PET-OMAD-S (machine-learned potential) predicts that CrB-type SrSi (Cmcm) has a volume of 26.7 Å³/atom. In the lab, SrSi (Cmcm) shows a volume of 27.64 Å³/atom (diffraction).

r²SCAN gives Ni8Al3C (P422) a volume of 11.1 Å³/atom.

GGA-PBEsol gives LiBaOH (P4/nmm) a volume of 14.1 Å³/atom.

MS0 predicts that Ti4IrAg (P4/mmm) has a volume of 16.2 Å³/atom.

GGA-PBEsol predicts that YInSe2 (R3m) has a volume of 27.4 Å³/atom.

r2SCAN+SOC gives Mg2RhIn3 (R-3m) a volume of 21.0 Å³/atom.

r²SCAN gives TlGa2AlAs4 (I-42m) a volume of 24.5 Å³/atom.

DFT-LDA gives TiSe (P6_3/mmc) (-0.5% uniaxial strain along [0001]) a volume of 16.5 Å³/atom. Experimentally, unstrained TiSe (P63/mmc) has a volume of 17.06 Å³/atom (diffraction).

HISS gives LaZn2HgSi (I4mm) a volume of 20.4 Å³/atom.

DFT-LDA predicts that ScGe (Cmcm) has a volume of 18.0 Å³/atom.

HSE predicts that WMoSi4C6 (P3m1) has a volume of 11.1 Å³/atom.

r²SCAN predicts that Be4Se3S (Amm2) has a volume of 17.2 Å³/atom.

r²SCAN gives K2Na2SiO4 (C2/m) a volume of 13.5 Å³/atom.

WC predicts that ScAlSn (Cmcm) has a volume of 20.8 Å³/atom.

r2SCANh gives Ag2InGaTe4 (I-4) (at 4 GPa) a volume of 29.9 Å³/atom.

HSE predicts that MgZnTh2N4 (Pmm2) has a volume of 15.6 Å³/atom.

PET-OMat-S (machine-learned potential) gives Zn6TiO8 (Fm-3m) (+0.75% uniaxial strain along [111]) a volume of 10.8 Å³/atom.

HSE gives Nb3Fe3Ni3In2Ga (Imm2) (remark: doubtful: the cell isn't fully relaxed) a volume of 14.5 Å³/atom.

SCAN+rVV10 predicts that MgCd3Te4 (P-43m) has a volume of 34.1 Å³/atom.

MS0 predicts that MgGa (Cmcm) has a volume of 19.0 Å³/atom. When MgGa (I41/a) is measured, the volume is 19.16 Å³/atom (diffraction).

DFT-LDA gives CaYPt2 (P4/mmm) (+0.75% uniaxial strain along [001]) a volume of 20.0 Å³/atom.

ωB97X gives Mg3BeSeTe3 (Pmm2) a volume of 29.1 Å³/atom.

MEAM (force field) gives Fe5Ni (P4/mmm) (remark: not the ground state; doubtful: it relaxed to a cell whose proportions differ from the given one's by over 8%) a volume of 11.7 Å³/atom.

GGA-PBEsol predicts that Pb3SiGe4 (Amm2) has a volume of 28.7 Å³/atom.